Simulation summary

Ca2ZnO3 (Cmcm) by DFT (r2SCAN) => calculated Eg (direct) 3.31 eV
tetragonal ordered LiSn0.5Si0.5S2 (I-42m) by hybrid DFT (HSE06) => calculated Eg (direct) 2.58 eV
monoclinic LiSi2P3 (Cc) by hybrid DFT (HSE06) => calculated Eg (direct) 1.54 eV
1T-ZrSe2 (P-3m1) by r2SCAN+rVV10 => calculated Eg (direct) 1.34 eV [experiment: smallest direct gap = 1.61 eV]
CdGeN2 (Pna21) by hybrid DFT (HSE06) => calculated Eg (direct) 2.31 eV
rhombohedral In6WO12 (R-3) by hybrid DFT (HSE06) => calculated Eg (direct) 3.76 eV
orthorhombic Li2FeSiO4 (Pmn2_1) by r2SCAN+U => calculated Eg (direct) 3.08 eV
orthorhombic Gd3AlO6 (Cmc2_1) by hybrid DFT (HSE06) => calculated Eg (direct) 5.93 eV, calculated SOC-corrected band gap 5.78 eV